Computed values

1. ZrTi2Mo3N6 (P3m1): SevenNet-l3i5 (machine-learned potential) (remark: without LO-TO splitting) highest optical phonon frequency at Γ 603 1/cm
2. HfO2 (P42/nmc): r2SCAN+SOC (remark: without LO-TO splitting) highest optical phonon frequency at Γ 677 1/cm; vs measured: HfO2 (P21/c): highest zone-centre phonon = 773 cm⁻¹ (Raman scattering)
3. SbAlSe2Te (R3m): SevenNet-l3i5+D3(BJ) (machine-learned potential) (remark: without LO-TO splitting) highest optical phonon frequency at Γ 285 1/cm
4. cubic cadmium(II) selenide (F-43m): PBE+D3(BJ) (remark: without LO-TO splitting) highest optical phonon frequency at Γ 167 1/cm; vs measured: zone-centre TO phonon = 169 cm⁻¹ (zincblende, 300 K)
5. ordered Si0.5Ge0.5 (P-6m2), uniaxially strained by -1% along [11-20]: GFN1-xTB (tight binding) (remark: without LO-TO splitting) highest optical phonon frequency at Γ 382 1/cm; vs measured: Si0.5Ge0.5 (diamond-type random alloy, Fd-3m): highest zone-centre phonon = 490 cm⁻¹ (film, 300 K, Raman scattering)
6. Ag2CdPb (Fm-3m): PET-OMat-S (machine-learned potential) (remark: without LO-TO splitting) highest optical phonon frequency at Γ 89 1/cm
7. Al3P2As (Cc): DFT (PBEsol) (remark: without LO-TO splitting) highest optical phonon frequency at Γ 430 1/cm
8. NbRuCo2 (P4/mmm): DFT (PBE) (remark: without LO-TO splitting) highest optical phonon frequency at Γ 227 1/cm
9. ordered InAs0.4Sb0.6 (R3m): PET-OMat-S (machine-learned potential) (remark: without LO-TO splitting) highest optical phonon frequency at Γ 199 1/cm
10. InAgO (P4/mmm): SevenNet-0 (machine-learned potential) (remark: doubtful: it relaxed to a cell whose proportions differ from the given one's by over 8%; without LO-TO splitting) highest optical phonon frequency at Γ 242 1/cm
11. Cu2ZnSnSe4 (I-42m), at 2 GPa: DFT (PBEsol) (remark: without LO-TO splitting) highest optical phonon frequency at Γ 234 1/cm; vs measured: Cu2ZnSnSe4 (I-4) at ambient pressure: highest zone-centre phonon = 236 cm⁻¹ (powder, Raman)
12. WMo2Si6 (C222), uniaxially strained by -1% along [100]: DFT (PBEsol) (remark: without LO-TO splitting) highest optical phonon frequency at Γ 422 1/cm
13. CsAu3Se2 (P-3m1), -2.25% equibiaxial strain in (10-10), other strain components zero: MACE-MPA-0+D3(BJ) (machine-learned potential) (remark: without LO-TO splitting) highest optical phonon frequency at Γ 238 1/cm
14. Cs2SnI6 (Fm-3m): DFT (PBE) (remark: without LO-TO splitting) highest optical phonon frequency at Γ 151 1/cm
15. Li4Cu4PAs3 (Amm2): MACE-MPA-0 (machine-learned potential) (remark: without LO-TO splitting) highest optical phonon frequency at Γ 307 1/cm
16. carborundum (Pmma): DFT (LDA) (remark: without LO-TO splitting) highest optical phonon frequency at Γ 1102 1/cm; vs measured: SiC (3-layer polytype, F-43m): highest zone-centre phonon = 795 cm⁻¹ (Raman)
17. alpha-PbO2-type stannic oxide, uniaxially strained by -2.25% along [100]: DFT (PBEsol) (remark: without LO-TO splitting) highest optical phonon frequency at Γ 718 1/cm; vs measured: unstrained SnO2 (rutile, P42/mnm): highest zone-centre phonon = 782 cm⁻¹ (single crystal, B2g)
18. ordered Hg0.5Zn0.5Te (R3m): DFT (PBE) (remark: without LO-TO splitting) highest optical phonon frequency at Γ 162 1/cm
19. Al2CS (R3m), uniaxially strained by -1% along [11-20]: DFT (PBE) (remark: without LO-TO splitting) highest optical phonon frequency at Γ 719 1/cm
20. lithium metathioborate (P3m1), +2% uniaxial deformation along [0001], cell otherwise fixed: DFT (LDA) (remark: without LO-TO splitting) highest optical phonon frequency at Γ 929 1/cm
21. Cu2InAlO4 (C2/m), (001) biaxial strain, ε = -1%: SevenNet-0 (machine-learned potential) (remark: without LO-TO splitting) highest optical phonon frequency at Γ 685 1/cm
22. titanium monoaluminide (P-6m2), (0001) biaxial strain, ε = -1%: PET-OMat-S (machine-learned potential) (remark: without LO-TO splitting) highest optical phonon frequency at Γ 339 1/cm
23. Cd2Zn3Se3Te2 (R3m): MACE-MPA-0 (machine-learned potential) (remark: without LO-TO splitting) highest optical phonon frequency at Γ 212 1/cm
24. In5Sb4Bi (I-4m2): PET-OMAD-S (machine-learned potential) (remark: without LO-TO splitting) highest optical phonon frequency at Γ 177 1/cm